{"formula": "Ga3Se4", "sg": "P-43m", "case": "neutral C interstitial, 28-atom cell", "xc": "PBEsol", "largest shift of a host atom [Å]": 1.278}
{"formula": "Ca2RuZn3", "sg": "#166", "case": "Na-on-Ca substitution, 1 in every 8 substituted", "xc": "BEEF-vdW", "density of states within about 0.4 eV of the Fermi level [states/eV per atom]": 0.495}
{"formula": "Sc2Pd3Al", "sg": "#164", "case": "neutral Pd vacancy defect (next to 1 Al, 6 Pd and 7 Sc), simulation box of 48 atoms", "xc": "r2SCAN", "density of states within about 0.4 eV of the Fermi level [states/eV per atom]": 0.544}
{"formula": "ScSb3Se4Te2", "sg": "#1", "case": "neutral Sb vacancy defect (site 3 of 3), simulation box of 30 atoms", "xc": "r2SCAN+D3(BJ)", "remark": "doubtful: the moment doesn't fit the electron count, so bands are partly filled on this k-mesh", "net spin moment of the cell [μB]": 0.646, "largest spin moment on one atom [μB]": 0.144}
{"formula": "Hf3Co2Ga4", "sg": "#143", "case": "neutral Ga vacancy defect (9-fold site), simulation box of 27 atoms", "xc": "MS0", "density of states within about 0.4 eV of the Fermi level [states/eV per atom]": 0.523}
{"formula": "AuBiTe", "case": "(001)-oriented film, ≈10-Å-thick layer with the outermost Bi substituted by In, indices in the ordered crystal's lattice basis", "xc": "r2SCAN", "calculated smallest direct gap [eV]": 0.440}
{"formula": "SiS2-type BeBr2", "case": "Se-on-Br substitution, with 25% selenium", "xc": "r2SCAN+rVV10", "net spin moment of the cell [μB]": 1, "largest spin moment on one atom [μB]": 0.500}
{"formula": "TiO2", "sg": "#15", "xc": "MACE-MPA-0 (machine-learned potential)", "volume [Å³ per atom]": 20.3, "experiment": "TiO2 (P42/mnm): volume 10.38 Å³/atom (diffraction)"}